## LiLa4MoRe2O12 (P-1)
DFT-HSE06 results
volume per atom: 13 Å³/atom

## MgGeTeO6 (P321)
r2SCAN+U+rVV10 results
volume per atom: 10 Å³/atom

## SrRu2O4 (P4_2/mmc)
DFT-r2SCAN results
volume per atom: 16 Å³/atom

## TlRuO3 (Fd-3m)
DFT-r2SCAN results
volume per atom: 14 Å³/atom

## Mn2AlC (P6_3/mmc)
DFT-r2SCAN results
volume per atom: 11 Å³/atom

## SrCoSc2S6 (Cm)
DFT-r2SCAN results
volume per atom: 20 Å³/atom

## InMoO4(O2) (Imm2)
r2SCAN+rVV10 results
volume per atom: 14 Å³/atom

## TiMo4Ga2 (Pmm2)
DFT-r2SCAN results
volume per atom: 15 Å³/atom

## Tl2WO6 (Pbca)
DFT-r2SCAN results
volume per atom: 13 Å³/atom

## MgTaSbO6 (Pbcn)
r2SCAN+rVV10 results
volume per atom: 11 Å³/atom

## Y2NiSiO6 (P-1)
r2SCAN+U results
volume per atom: 13 Å³/atom

## IrWSe5 (P2_1/m)
r2SCAN+rVV10 results
volume per atom: 21 Å³/atom

## NiCr3O6 (P-1)
r2SCAN+U results
volume per atom: 10 Å³/atom

## Sb2SiS6 (P-1)
r2SCAN+rVV10 results
volume per atom: 26 Å³/atom

## Zr4C3 (R-3m)
DFT-r2SCAN results
volume per atom: 15 Å³/atom

## Cu2PSe4F (P2_12_12)
r2SCAN+rVV10 results
volume per atom: 21 Å³/atom

## delafossite CuCrO2
DFT-HSE06 results
volume per atom: 11 Å³/atom
observed: volume 10.91 Å³/atom (diffraction)

## La2ScN3 (C2/m)
DFT-r2SCAN results
volume per atom: 16 Å³/atom

## BaTe2O7 (P2/c)
DFT-r2SCAN results
volume per atom: 14 Å³/atom

## Cu2PdGeO5 (P2/m)
DFT-r2SCAN results
volume per atom: 12 Å³/atom

## RbBaNbO4 (P2_1/c)
DFT-r2SCAN results
volume per atom: 19 Å³/atom

## LaGaMoO6 (P2_1/m)
DFT-r2SCAN results
volume per atom: 13 Å³/atom

## NbCo2CdP3 (P21/m)
r2SCAN+rVV10 results
volume per atom: 15 Å³/atom

## alpha-Na2UO4
r2SCANh results
volume per atom: 14 Å³/atom
observed: Na2UO4 (Pccn): volume 14.49 Å³/atom (diffraction)

## RbKAuBi (P2_1/m)
r2SCAN+rVV10 results
volume per atom: 36 Å³/atom

## NiB8 (P-1)
DFT-r2SCAN results
volume per atom: 7 Å³/atom

## Ti8MnAl7 (I4/mmm)
DFT-PBEsol results
volume per atom: 15 Å³/atom

## CrFe3Ru4 (Pmm2), no spin
DFT-r2SCAN results
volume per atom: 12 Å³/atom

## Fe3Zn3As4 (Im-3m)
r2SCAN+rVV10 results
volume per atom: 15 Å³/atom

## CdBe2O3 (P4_2/mnm)
DFT-r2SCAN results
volume per atom: 10 Å³/atom

## PdInF5 (C222_1)
DFT-r2SCAN results
volume per atom: 14 Å³/atom

## CsRb5Te3 (Pnma)
DFT-PBEsol results
volume per atom: 47 Å³/atom